Computed values

CdZnSSe (Pmm2), neutral vacancy on the sulfur sublattice (V_S), biaxially strained by +0.75% in the (100) plane (tetragonal {100}), cell of 32 atoms / revPBE+D3(BJ) / calculated largest energy gap near the Fermi level 1.638 eV / calculated energy gap between occupied and unoccupied states 1.638 eV [observed: Cd0.5Zn0.5S0.5Se0.5 (wurtzite, P63mc): band gap = 2.45 eV (film, 300 K, optical transmission)]
Si2CO6 (C2), neutral native silicon interstitial (Si_i), 36 atoms/cell / RPBE / calculated largest energy gap near the Fermi level 2.318 eV / calculated energy gap between occupied and unoccupied states 2.318 eV
InSb3Se3Te3, neutral tellurium on the selenium site (Te_Se) (site 2 of 3) in a sheet, 20 atoms/cell / HSE06@PBE / calculated largest energy gap near the Fermi level 0.805 eV / calculated energy gap between occupied and unoccupied states 0.805 eV
Ga5AlSiAs5 (R3), two widely spaced dopants / BLYP+D3(BJ) / calculated largest energy gap near the Fermi level 0.443 eV / calculated energy gap between occupied and unoccupied states 0.000 eV
wurtzite lithium fluoride, fluorine-site chlorine (Cl_F), 1/18 substitution / HSE06@PBE / calculated largest energy gap near the Fermi level 8.307 eV / calculated energy gap between occupied and unoccupied states 8.307 eV [observed: undoped LiF (Fm-3m): band gap = 13.6 eV (direct, at zone centre)]
WSSe, Bi substituting for S in a sheet, 1 in 12 / PW91 / calculated largest energy gap near the Fermi level 1.403 eV / calculated energy gap between occupied and unoccupied states 0.000 eV
SnSi5C6 (P3m1), neutral hydrogen at an interstitial site (H_i), 48 atoms/cell / GFN1-xTB (tight binding) / calculated largest energy gap near the Fermi level 1.152 eV / calculated energy gap between occupied and unoccupied states 0.000 eV
hafnium zirconium titanium oxide HfZr2TiO8 (I-4) / LDA / calculated largest energy gap near the Fermi level 3.343 eV / calculated energy gap between occupied and unoccupied states 3.343 eV
scandium indium nitride ScInN2 (R-3m), neutral scandium on the indium site (Sc_In), 28 atoms/cell / r²SCAN / calculated largest energy gap near the Fermi level 2.114 eV / calculated energy gap between occupied and unoccupied states 2.114 eV
In2Ga2Se3Te (P3m1), neutral vacancy on the selenium sublattice (V_Se) (site 1 of 3), 32 atoms/cell / r²SCAN0 / calculated largest energy gap near the Fermi level 1.401 eV / calculated energy gap between occupied and unoccupied states 1.401 eV
thallium chloride (Fm-3m), neutral vacancy on the chlorine sublattice (V_Cl), 32 atoms/cell / HSE06 / calculated largest energy gap near the Fermi level 2.226 eV / calculated energy gap between occupied and unoccupied states 0.000 eV / total magnetic moment per cell 1 μB / maximum spin magnetic moment on a single atom 0.040 μB [observed: undoped TlCl (Pm-3m): band gap = 3.22 eV (indirect)]
Y2ScInN4 (R3m), neutral N vacancy (next to 6 Y), 32-atom cell / PBEsol / calculated largest energy gap near the Fermi level 0.484 eV / calculated energy gap between occupied and unoccupied states 0.000 eV